Calculated properties

At the DFT-HSE06 level, MgCN2 in R-3m, no. 166 shows a calculated Eg^dir of 5.90 eV.
At the r2SCAN+rVV10 level, Al2ZrS5 in I-4 shows a calculated Eg^dir of 1.52 eV.
At the DFT-HSE06 level, LiTl3Lu2Cd3Zn3Mn2S13 in P3m1, no. 156 shows a calculated Eg^dir of 2.11 eV.
According to HSE06+D3, CuFeGaRhO5 in P3m1 has a calculated Eg^dir of 1.69 eV, a crystal density of 6.33 g/cm^3 and an energy above the convex hull of competing phases of 76 meV per atom.
According to DFT-HSE06, NiCoMnO5(OH) in Pmn21, no. 31 has a calculated Eg^dir of 1.82 eV.
According to DFT-HSE06, Be2Al3BO8 in P21/m, no. 11 has a calculated Eg^dir of 8.60 eV.
According to DFT-HSE06, CsCeSiSe4 in P212121, no. 19 has a calculated Eg^dir of 3.17 eV.
At the DFT-r2SCAN level, anti-Ruddlesden–Popper Ca4As2O shows a calculated Eg^dir of 1.82 eV.
At the DFT-HSE06 level, Cs2TlCuMn2Te4 in P42/nnm, no. 134 shows a calculated Eg^dir of 1.27 eV.
According to DFT-r2SCAN, ZrNb2O5 in P-1, no. 2 has a calculated Eg^dir of 0.36 eV.
At the DFT-HSE06 level, MgZn2Te3 in P31, no. 144 shows a calculated Eg^dir of 2.55 eV and a calculated band gap including spin-orbit coupling of 2.25 eV.
At the DFT-HSE06 level, Hf2GeN4 in Pnma, no. 62 shows a calculated Eg^dir of 2.97 eV and a crystal density of 9.25 g/cm^3.
According to r2SCANh, LiRhS2 in P3m1, no. 156 has a calculated Eg^dir of 2.21 eV, a crystal density of 4.26 g/cm^3 and an energy above the convex hull of competing phases of 62 meV per atom.
According to r2SCAN+rVV10, RuV2O7 in C2/c, no. 15 has a calculated Eg^dir of 0.69 eV.
At the r2SCAN+U level, Mo3O8 in C2/m, no. 12 shows a calculated Eg^dir of 1.31 eV.
According to r2SCAN+rVV10, CrSiTeO7 in P21, no. 4 has a calculated Eg^dir of 0.81 eV.
Experimentally, GeSe0.5S0.5 (alloy, Pnma) has a smallest direct gap of 1.38 eV (polarised absorption and photoreflectance) and a band gap of 1.38 eV (polarised absorption and photoreflectance). At the DFT-HSE06 level, ordered GeSe0.5S0.5 in P21/m, no. 11 shows a calculated Eg^dir of 1.30 eV and a calculated band gap including spin-orbit coupling of 0.81 eV.
According to DFT-r2SCAN, 1T-ZrS2 has a calculated Eg^dir of 2.00 eV.
According to DFT-r2SCAN, CuO in P42/m, no. 84 has a calculated Eg^dir of 0.74 eV.
At the DFT-HSE06 level, Ac2MgAgSbAs2 in R3m, no. 160 shows a calculated Eg^dir of 1.32 eV.
According to r2SCAN+rVV10, YSbSe4 in Pnma, no. 62 has a calculated Eg^dir of 1.07 eV.
According to DFT-HSE06, CsAg2F5 in C2/c, no. 15 has a calculated Eg^dir of 2.37 eV.
At the DFT-HSE06 level, BeB9O13(OH)3 in P1, no. 1 shows a calculated Eg^dir of 9.54 eV.
According to DFT-HSE06, Mg3IrO6 in R3, no. 146 has a calculated Eg^dir of 2.03 eV.
According to HSE06+D3, Ti2OSe2 in P63/m has a calculated Eg^dir of 0.68 eV and a crystal density of 5.20 g/cm^3.
At the DFT-HSE06 level, Sr2RuO5 in C2/c, no. 15 shows a calculated Eg^dir of 1.78 eV and a crystal density of 5.55 g/cm^3.
In the lab, TeO2 (alpha-TeO2 (paratellurite), P41212) shows a smallest direct gap of 3.79 eV (powder, diffuse reflectance spectroscopy). According to DFT-HSE06, TeO2 in P21/c, no. 14 has a calculated Eg^dir of 4.08 eV.
According to DFT-HSE06, ThCuAsSe in P3m1, no. 156 has a calculated Eg^dir of 2.17 eV and a calculated band gap including spin-orbit coupling of 1.51 eV.
According to r2SCAN+rVV10, YHfSnN3 in Pnma, no. 62 has a calculated Eg^dir of 1.21 eV.
At the r2SCAN+U level, Na8ZnMn2O3F8 in P3m1 shows a calculated Eg^dir of 1.57 eV.
According to r2SCAN+rVV10, RuO4 in P-43n (no spin) has a calculated Eg^dir of 2.63 eV.
According to DFT-HSE06, LiBC in F-43m has a calculated Eg^dir of 4.95 eV.